DFT results

| crystal | space group | system | theory | remark | result | lab value |
|---|---|---|---|---|---|---|
| HfZrTi2Si4Ge4 | P2 | - | PBE | doubtful: it includes the strain energy of another functional's geometry | E_mix (ref. ZrTiSi2Ge2 and HfTiSi2Ge2, both P2) -0.787 meV atom⁻¹ | - |
| Ag1 K1 Te1(100) surface | P4/nmm, no. 129 | 9.4 Å film | r2SCAN+D4 | doubtful: it includes the strain energy of another functional's geometry | surface energy γ 0.38 J/m2 | - |
| Al1 As1 Ga1 In2 Sb3 | Amm2, no. 38 | Si dopant on a Ga site (Si(Ga)), 1 in 4 | PET-OMAD-S (machine-learned potential) | - | energy of substitution 0.94 eV | - |
| Tl4V2O7 | P-3m1 | (10-10) surface, 5.3 Å film | SevenNet-0 (machine-learned potential) | - | surface energy γ 0.18 J/m2 | - |
| Ge2 Ir1 Ni1 Ti2(100) surface | Pmn21, no. 31 | 5.8 Å film | PBE | - | electronic density of states near the Fermi level (within about 0.2 eV) 0.722 states/eV per atom | - |
| Ge3 Si1(100) surface | P-4m2, no. 115 | 13.9 Å film, hydrogen-capped | r2SCAN | - | theoretical band-gap energy 1.07 eV | - |
| Al1 As3 Ga2(010) surface | Imm2, no. 44 | 18.1 Å film | HSE06@PBE | - | theoretical band-gap energy 1.47 eV | - |
| TiW2 | C2/m | (110) surface, 7.8 Å film | LDA | - | electronic density of states near the Fermi level (within about 0.2 eV) 1.125 states/eV per atom | - |
| Hg1 S1 Sb1 Se2 | - | two-dimensional crystal | GLLB-SC | - | electron effective mass m* 0.27 mₑ | - |
| Mg2 N4 Si1 Sn1 | I-4, no. 82 | neutral Sn-on-Si antisite defect (Sn(Si)), 40-atom cell | PBE | - | average outward movement of the atoms coordinating the defect site 0.275 Å; maximum atomic displacement in the host lattice 0.278 Å | - |
| Hf1 O2 | P-3m1, no. 164 | two-dimensional crystal, 2 layers | HSE06@PBE | - | theoretical minimum direct energy gap 6.773 eV | bulk Hf1 O2 (phase not stated): smallest direct gap 5.9 eV |
| Co1 Te2 | Pnnm, no. 58 | Cd dopant on a Co site (Cd(Co)), 1 in 8 | AM05 | doubtful: it includes the strain energy of another functional's geometry | energy of substitution 1.29 eV | - |
| Ir1 Pt1 | - | (010) slab, about 8 Å thick, with Ni for the outermost Ir | PBE | - | net spin moment 0.10 μB/atom | - |
| Sb4SeSTe4 | Pm | sheet, 1 layer | LDA | doubtful | electron affinity (EA) 4.53 eV | - |
| As1 In3 P1 Sb1 | Cm, no. 8 | - | PBEsol | - | E_form -0.14 eV per atom | - |
| WC-type NbN(11-20) surface | - | 8.7 Å film | LDA | - | electronic density of states near the Fermi level (within about 0.2 eV) 0.562 states/eV per atom | - |
| As3 In8 Mg4 Sb1 | Cm, no. 8 | - | PBEsol | - | volumetric mass density 5.716 g/cm^3; average nearest-neighbor distance 2.767 Å; a-axis lattice constant 11.61 Å; cell parameter along the b axis 7.874 Å; c-axis lattice parameter 9.194 Å; lattice angle β of the conventional cell 109.6 ° | - |
| Ge1 N6 P2 Si5 | Pm, no. 6 | - | PET-OMat-S (machine-learned potential) | - | VRH shear modulus G 69.66 GPa; Hill-averaged Young's modulus 180.3 GPa; Γ-point frequency of the computational cell's topmost phonon branch 930.0 cm-1; ν_VRH 0.294; aggregate compressional wave velocity V_P 8.704 km/s; polycrystalline shear wave velocity 4.699 km/s | - |
| Bi1 K1 Mg1(100) surface | P4/nmm, no. 129 | 9.7 Å film | PBEsol | - | theoretical minimum direct energy gap 0.506 eV | bulk Bi1 K1 Mg1 (P4/nmm): band gap 0.02 eV (single crystal, 5.2 K, scanning tunnelling spectroscopy) |
| Al6 Ta1 Ti1 | P4/mmm, no. 123 | neutral interstitial N (N(i)), 32-atom cell | r2SCAN | - | electronic density of states near the Fermi level (within about 0.4 eV) 0.268 states/eV per atom | - |
| S3 Se5 W4 | Cm, no. 8 | neutral S-on-W antisite defect (S(W)) (site 4 of 4), 24-atom cell, from the pure elements | rev-vdW-DF2 | doubtful: it includes the strain energy of another functional's geometry | formation energy E_f 4.98 eV | - |
| Ge1 Se2 Sn1 | Pmc21, no. 26 | two-dimensional crystal, 2 layers | HSE06@PBE | - | theoretical band-gap energy 1.30 eV | - |
| Nb1 S2 Se2 W1 | P-6m2, no. 187 | As dopant on a Se site (As(Se)), 12.5% As | PBE+D3(BJ) | - | electronic density of states near the Fermi level (within about 0.4 eV) 0.425 states/eV per atom | - |
| Hg1 Pd2 Pt1(010) surface | C2/m, no. 12 | 7.3 Å film | MACE-MPA-0 (machine-learned potential) | - | surface energy γ 1.27 J/m2 | - |